Simulation summary

Compound & Space group & System & Theory & Result & measured \\
\hline
Ni2Ge3O8 & C2/m & - & r2SCAN+U & shear modulus of elasticity 80 GPa; Young's modulus 207 GPa & - \\
Ga$_{5}$Se$_{8}$ & F$\bar{4}$3m, #216 & - & r2SCAN+rVV10 & volumetric mass density 5.61 g/cm^3; energy relative to competing phases 176 meV/atom; cohesive energy 3.32 eV atom⁻¹; total density of states (TDOS) at E$_{F}$ 0.70 per eV per atom & - \\
KDyF$_{4}$ & P4/mmm, #123 & - & r²SCAN & volumetric mass density 5.10 g/cm^3; energy relative to competing phases 29 meV/atom & - \\
KBa2CrO4(PO4) & R3m & - & HSE06 & net magnetic moment μ 0.0 μB/atom & - \\
MoOF$_{2}$ & Cmcm, #63 & - & r2SCAN+U+rVV10 & formation energy -2.4 eV atom⁻¹ & - \\
Cs$_{3}$Li$_{2}$ScCl$_{2}$F$_{6}$ & P$\bar{3}$m1, #164 & - & r2SCAN, of the electrons alone, at long wavelengths & birefringence Δn 0.024; optical refractive index 1.528 & - \\
MnAg$_{2}$ & I4/mmm, #139 & - & r2SCAN+DMFT at 600 K with a fixed double counting & relative change in ρ at one-tenth of the assumed scattering rate 10 %; paramagnetic-state power factor at 600 K from dynamical mean-field theory 23.7 μW/(cm K²); κ$_{e}$(600 K) from paramagnetic DMFT 14.1 W/mK & - \\
In4GeTe5 & I4/m & - & r2SCAN+rVV10 & net magnetic moment μ 0.0 μB/atom & - \\
CsB$_{3}$Se$_{5}$ & P2$_{1}$2$_{1}$2$_{1}$, #19 & - & HSE06 & theoretical bandgap 2.7 eV & - \\
La$_{2}$Mn$_{3}$Cu$_{9}$P$_{7}$ & P$\bar{6}$, #174 & - & r²SCAN & volumetric mass density 6.58 g/cm^3; energy relative to competing phases -20 meV/atom; cohesive energy 4.22 eV atom⁻¹; total density of states (TDOS) at E$_{F}$ 0.07 per eV per atom & - \\
Ge$_{3}$Sb$_{4}$Se$_{9}$S$_{3}$ & R3c, #161 & - & r²SCAN & net magnetic moment μ 0.0 μB/atom & - \\
KNaLiBaInTe$_{3}$ & P3m1, #156 & - & r²SCAN & net magnetic moment μ 0.0 μB/atom & - \\
TeSeO4 & P42/m & - & r2SCAN+D4 & volume 15 Å3/atom & TeSeO4 (P1): volume 15.14 Å³/atom (diffraction) \\
gallium monophosphide & P4$_{2}$/mnm, #136 & temperature: 300, bands: hse06, doping: 19 & Boltzmann transport with scattering in proportion to the density of states (r2SCAN's bands fitted to HSE06's, without spin-orbit coupling) & Seebeck coefficient at 300 K and an electron concentration of 10¹⁹ cm⁻³ (scattering rate proportional to the DOS) -154 μV K⁻¹; p-type Seebeck coefficient S (10¹⁹ cm⁻³, 300 K, DOS-proportional scattering) 270 μV K⁻¹ & - \\
ordered W$_{0.5}$Mo$_{0.5}$O$_{3}$ & P$\bar{1}$, #2 & - & r2SCAN+U with the gap of HSE06, with independent particles & film k at 248 nm 1.56; index of refraction of the film at 248 nm 2.81 & - \\
Ca$_{2}$ScNbSi$_{2}$O$_{10}$ & P$\bar{1}$, #2 & - & PBE0 & volume 12 Å3/atom & - \\
Zr$_{3}$C$_{2}$Cl$_{2}$ & P$\bar{3}$m1, #164 & - & r²SCAN & theoretical bandgap 0.0 eV & - \\
AlReO4 & I-4m2 & (211) surface & r²SCAN & surface formation energy 1.0 J/m^2 & - \\
GaPF$_{6}$ & R$\bar{3}$, #148 & - & r²SCAN & formation energy -2.6 eV atom⁻¹ & - \\
L10 iron palladium & - & (101) slab & r²SCAN & E$_{vac}$ − E$_{F}$ 4.6 eV & - \\
YZr$_{3}$MoTc$_{7}$ & P3m1, #156 & spin-orbit: if heavy & anisotropic Eliashberg theory in r2SCAN & T$_{c}$ (anisotropic Eliashberg, r2SCAN, any SOC correction included) 14.8 K & - \\
SiPF$_{7}$ & P1, #1 & (010) slab & r2SCAN+rVV10 & surface formation energy 0.1 J/m^2 & - \\
LiBe$_{2}$AlS$_{4}$ & I$\bar{4}$2m, #121 & - & r²SCAN & formation energy -1.3 eV atom⁻¹ & - \\
AgWO$_{3}$ & Pm$\bar{3}$m, #221 & - & r²SCAN & volumetric mass density 9.54 g/cm^3; energy relative to competing phases 242 meV/atom; cohesive energy 5.48 eV atom⁻¹; total density of states (TDOS) at E$_{F}$ 0.22 per eV per atom & - \\